CoRuAl (P3m1), on the lattice of CoAgAl; DFT-r2SCAN; magnetic moment per atom: 0.70 μ_B/atom
Mo₂O₆TiV (#146), +1% uniaxial strain along [0001]; DFT-PBEsol (remark: doubtful); magnetic moment per atom: 0.09 μ_B/atom
ClPrS (#129), +1.2% shear strain between [110] and [001]; DFT-r2SCAN; maximum site-projected spin moment: 1.870 Bohr magnetons; shear stress: 0.387 GPa
F₁₁O₅Sb₇ (#5), at 2.5 GPa; DFT-PBEsol; average volume per atom: 13.7 Å^3/atom
CsRbAu2SSe (Amm2); DFT-r2SCAN; average volume per atom: 37.4 Å^3/atom
AsBePRb₄ (#160), on the lattice of Cs4BeAsP; rSCAN; average electron effective mass: 0.29 m₀
Al₂S₅SeZn₃ (#146); DFT-HSE06; lattice parameter a: 6.677 Å; unit-cell edge length c: 18.40 Å; ρ_calc: 3.432 g/cc; mean nearest-neighbour (NN) spacing: 2.302 Å
semseyite (Pb₉S₂₁Sb₈); DFT (LDA) (remark: doubtful: it includes the strain energy of another functional's geometry); formation energy: -0.45 eV per atom
OsFeP2 (P21/m); DFT-PBEsol; average volume per atom: 12.3 Å^3/atom
CoIrRhV (#47); DFT-PBEsol; average DOS within approximately ±0.2 eV of the Fermi level: 0.624 states/eV per atom; average Fermi velocity: 4.098 10⁵ m/s
Al₃AsP₂ (#156), at 2 GPa; DFT-PBEsol; calculated VBM–CBM gap: 1.16 eV
SrNbS3 (Pm-3m); MACE-MPA-0 (machine-learned potential); average volume per atom: 23.4 Å^3/atom
Ag₂GaLa₄Pb (#166); PET-OMat-S (machine-learned potential); compression modulus: 48 GPa
Ti6Fe2Co3Ir (I4mm); rev-vdW-DF2; magnetic moment per atom: 0.25 μ_B/atom
Pb4Cd2TeSSe4 (C2), -0.8% biaxial strain in the (100) plane; DFT-HSE06; calculated lowest direct bandgap: 1.057 eV
HfZrNb2N4 (P3m1); rev-vdW-DF2; average DOS within approximately ±0.2 eV of the Fermi level: 0.346 states/eV per atom
PdSeBr (C2/m), on the lattice of PdSBr; rev-vdW-DF2; calculated lowest direct bandgap: 0.850 eV
URhSn5 (P4/mmm); PET-OMat-S (machine-learned potential); compression modulus: 69 GPa
C₃₂H₁₆O₆ (#14), at 1 GPa; rVV10; average volume per atom: 9.4 Å^3/atom; vs lab value: C32H16O6 (P21/c) at ambient pressure: volume 10.56 Å³/atom (diffraction)
1T-TiSe2 (P-3m1), +1.5% uniaxial strain along [1-100], other dimensions held; r2SCAN+D3(BJ); average DOS within approximately ±0.2 eV of the Fermi level: 0.211 states/eV per atom; average Fermi velocity: 2.989 10⁵ m/s; ΔE vs. the undeformed cell: 1.716 meV/atom; axial stress under uniaxial loading (tensile positive): 1.802 GPa
C₄H₅NO₄S (#2), +3% biaxial strain in the (001) plane; optB88-vdW; calculated VBM–CBM gap: 3.76 eV
S₄SbSr (#2), +3% biaxial strain in the (001) plane; r2SCANh; calculated lowest direct bandgap: 1.954 eV
C₂H₄S₂ (#33); r2SCAN+D3(BJ); average volume per atom: 13.7 Å^3/atom
Al₂Hf₂Ir₂MnNi (#115); DFT-r2SCAN; average DOS within approximately ±0.2 eV of the Fermi level: 0.445 states/eV per atom; polycrystalline shear modulus in the Voigt-Reuss-Hill approximation: 87.69 GPa; isotropic Young's modulus in the Voigt–Reuss–Hill (VRH) scheme: 230.4 GPa; C11: 338.2 GPa; C12: 118.2 GPa; C13: 163.2 GPa